Computed values

With vdW-DF-cx, we obtain for SnGe3 [#156] (+1.5% biaxial strain in the (11-20) plane) a computed energy band gap of 0.00 eV. Calculations on HfTiSe4 [#187] with LDA yield a computed energy band gap of 0.00 eV. Calculations on La4Mn3FeSi4 [Pmm2] (-1.5% biaxial strain in the (001) plane) with WC yield a computed energy band gap of 0.00 eV. With B3LYP, we obtain for macedonite (TiPbO3) (+2% biaxial strain in the (001) plane) a computed energy band gap of 3.22 eV. With r2SCAN+D3(BJ), we obtain for In2SbAs [F-43m] a computed energy band gap of 0.00 eV. In the lab, InAs0.50Sb0.50 (alloy, zinc blende, F-43m) shows a band gap of 0.11 eV (film, 5 K, magneto-infrared transmission). Calculations on Cd3SnSe2Te2 [#6] (on the lattice of SnGe3Se2Te2) with GGA-PBEsol yield a computed energy band gap of 0.00 eV. With HSE, we obtain for GeSi3 [#166] a computed energy band gap of 0.97 eV. With revPBE, we obtain for Pt3RuGeSi3 [#6] a computed energy band gap of 0.00 eV. With GGA-PBE, we obtain for Al3PAsSb [#156] a computed energy band gap of 0.62 eV. Calculations on Li4NCl [#166] with GLLB-SC yield a computed energy band gap of 4.19 eV. Calculations on half-Heusler LaPtBi [F-43m] with RPBE+U yield a computed energy band gap of 0.00 eV. Calculations on CuPt-ordered Ga2PAs with HSE yield a computed energy band gap of 1.63 eV. Experimentally, Ga2PAs (alloy, F-43m) has a band gap of 2.0 eV (300 K). With GGA-PBE, we obtain for an isolated sheet of InScSe3 a computed energy band gap of 0.18 eV. With LDA, we obtain for Zr3HfN4 [#187] (-2.25% biaxial strain in the (0001) plane) a computed energy band gap of 0.00 eV. Calculations on MoC [F-43m] with LDA+SOC yield a computed energy band gap of 0.00 eV. As measured, MoC (NaCl type, Fm-3m) has a band gap of 0 eV (a metal, no gap). Calculations on SnCa2Sb [#38] (+1.6% biaxial strain in the (010) plane) with GGA-PBEsol yield a computed energy band gap of 0.00 eV. Calculations on Al5NiW2 [#123] with LDA yield a computed energy band gap of 0.00 eV. Calculations on rhombohedral TiBaO3 (at 4 GPa) with revPBE yield a computed energy band gap of 2.47 eV. As measured, TiBaO3 (phase not stated) at ambient pressure has a band gap of 3.41 eV (polycrystal, thermal gap extrapolated to 0 K from high-temperature redox enthalpies, high-temperature equilibrium conductivity). Calculations on Ba2MnNiO6 [P4/mmm] (+1% uniaxial strain along [110], other dimensions held) with GGA-PBEsol yield a computed energy band gap of 0.00 eV. Calculations on Zr3SiO8 [#215] (+3.6% uniaxial strain along [110]) with GGA-PBEsol yield a computed energy band gap of 3.67 eV. Calculations on NbTa2SbO10 [#25] with PBE0 yield a computed energy band gap of 3.26 eV. With GGA-PBEsol, we obtain for Ta4BC [#97] (+4.5% shear strain between [001] and [100]) a computed energy band gap of 0.00 eV. Calculations on Hf3SrBa2O9 [#123] with SCAN yield a computed energy band gap of 4.16 eV. Calculations on W3VS8 [Pmm2] (+1.6% uniaxial strain along [100], other dimensions held) with GFN1-xTB (tight binding) yield a computed energy band gap of 0.00 eV.